[DFT-LDA] AuAgCuZn (F-43m): density of states within about 0.2 eV of the Fermi level = 0.282 states/eV per atom, mean Fermi velocity = 12.47 10⁵ m/s
[WC] SrRuO3 (I4/mcm), +0.5% biaxial strain in the (110) plane: density of states within about 0.2 eV of the Fermi level = 0.522 states/eV per atom, spin polarisation near the Fermi level = -15.38 %, largest spin moment on one atom = 1.055 μB [lab value: unstrained SrRuO3 (Pnma): ordered moment 1.4 μB (for Ru, neutron powder diffraction)]
[v2-sregTM] Ba2O6RuZn (Fm-3m), +2% axial strain in the [111] direction (remark: not the ground state): density of states within about 0.2 eV of the Fermi level = 0.503 states/eV per atom, spin polarisation near the Fermi level = 99.75 %, largest spin moment on one atom = 1.289 μB
[MS-B86bl] N3YZr2 (I4/mmm), +0.5% equibiaxial strain in (001): density of states within about 0.2 eV of the Fermi level = 0.268 states/eV per atom, energy relative to the unstrained cell = 1.029 meV/atom, mean in-plane stress, positive in tension = 2.488 GPa
[DFT-LDA] Ba2Zn2SiIn (P-6m2): density of states within about 0.2 eV of the Fermi level = 0.559 states/eV per atom
[r2SCAN+SOC] CuPdScY (F-43m): density of states within about 0.2 eV of the Fermi level = 0.674 states/eV per atom
[DFT-LDA] FeIrSi2 (P4/mmm): density of states within about 0.2 eV of the Fermi level = 0.418 states/eV per atom, mean Fermi velocity = 5.410 10⁵ m/s
[rVV10] AlAsC2Nb4 (P-6m2): density of states within about 0.2 eV of the Fermi level = 0.381 states/eV per atom
[DFT (PBEsol)] HfNb5Pd2 (Immm): density of states within about 0.2 eV of the Fermi level = 1.015 states/eV per atom
[WC] BiLa2O2 (I4/mmm): density of states within about 0.2 eV of the Fermi level = 0.158 states/eV per atom
[DFT (r2SCAN)] Ta4Cr (R-3m): density of states within about 0.2 eV of the Fermi level = 1.058 states/eV per atom
[r2SCAN+SOC] Mo5Rh2Ta (P-4m2) (remark: doubtful): density of states within about 0.2 eV of the Fermi level = 1.083 states/eV per atom